DFT results

GeSb2Se2Te2 (R3m), sheet, 1 layer; PBEsol; calculated band gap 0.64 eV
orthorhombic Ta3As2P (Imm2, #44); PBEsol; formation energy -0.74 eV/atom
Ta4RuNi (I422), (100) surface, 9.4 Å film; PBE; surface energy 2.70 J/m2
trigonal AlGaBAs3(11-20) surface (P3m1, #156), film 9.6 angstroms in thickness; SCAN (remark: doubtful: it includes the strain energy of another functional's geometry); surface energy 0.59 J/m2
trigonal MoTiS3Te (P3m1, #156); vdW-DF2; density of states within about 0.4 eV of the Fermi level 0.379 states/eV per atom; largest spin moment on one atom 0.072 μB
cubic BSb(110) surface, film 3.7 angstroms in thickness; vdW-DF-cx; electron affinity 4.18 eV
tetragonal ordered AlSb0.5As0.5 (P-4m2, #115); r2SCAN; volume 26.1 Å³/atom
InAlO3 (P63/mmc); MACE-MPA-0 (machine-learned potential); volume 11.2 Å³/atom
tetragonal NiLiO2 (I41/amd, #141); PBEsol (remark: doubtful: it includes the strain energy of another functional's geometry); formation energy -1.37 eV/atom [lab value: NiLiO2 (R-3m): formation enthalpy -593.2 kJ/mol, or -1.537 eV/atom (powder, 298 K, high-temperature oxide melt drop solution calorimetry)]
orthorhombic Sn4Cu (Ccce, #68); LDA; density of states within about 0.2 eV of the Fermi level 0.432 states/eV per atom
chalcopyrite CdGeP2(110) surface, film 8.1 angstroms in thickness; PBEsol; mean distance to the nearest neighbour 2.355 Å; distance between the film's outermost nuclei 6.984 Å; shortest distance between two atoms 2.233 Å
SiGe5N8 (Pm), neutral Ge vacancy (site 4 of 5), 28-atom cell; PBEsol; net spin moment of the cell 4.001 μB